Calculated properties

Cu4PdDy (space group #216) | DFT-r2SCAN | V/N 14.3 Å³ per atom
KAs4O6N3 (space group #191) | r²SCAN+rVV10 | V/N 15.6 Å³ per atom
MoTiZr (space group #74) | DFT-r2SCAN | V/N 18.5 Å³ per atom
NbTcBe4 (space group F-43m) | DFT-r2SCAN | V/N 10.5 Å³ per atom
Ir4Mg7La3 (space group #12) | DFT-PBEsol | V/N 21.1 Å³ per atom
Hf2TaMn3 (space group P63/mmc) | DFT-r2SCAN | V/N 16.7 Å³ per atom
ScZn2SbO6 (space group #146) | DFT-HSE06 | V/N 11.1 Å³ per atom
CsCl-type TlY (space group #221), spin-restricted | DFT-r2SCAN | V/N 27.0 Å³ per atom [experiment: TlY (Pm-3m): volume 26.39 Å³/atom (diffraction)]
wurtzite indium antimonide | DFT-r2SCAN | V/N 35.2 Å³ per atom [experiment: InSb (F-43m): volume 34.12 Å³/atom (diffraction)]
MgNa6Cl8 (space group #225) | r²SCAN+rVV10 | V/N 22.6 Å³ per atom
Ag(NO3)2 (space group C2/c) | r²SCAN+D4 | V/N 13.9 Å³ per atom
TaTe3 (space group Cmcm) | r²SCAN+rVV10 | V/N 27.0 Å³ per atom
Sr16Mn7GeMo8O48 (space group P-1) | r²SCAN+U | V/N 12.9 Å³ per atom
In2Hg5S8 (space group #5) | DFT-r2SCAN | V/N 26.2 Å³ per atom
VLiSi2O6 (space group #14) | r²SCAN+U | V/N 10.3 Å³ per atom [experiment: volume 10.24 Å³/atom (113 K, diffraction)]
hexagonal zinc selenide | r²SCAN+rVV10 | V/N 22.4 Å³ per atom [experiment: volume 22.39 Å³/atom (diffraction)]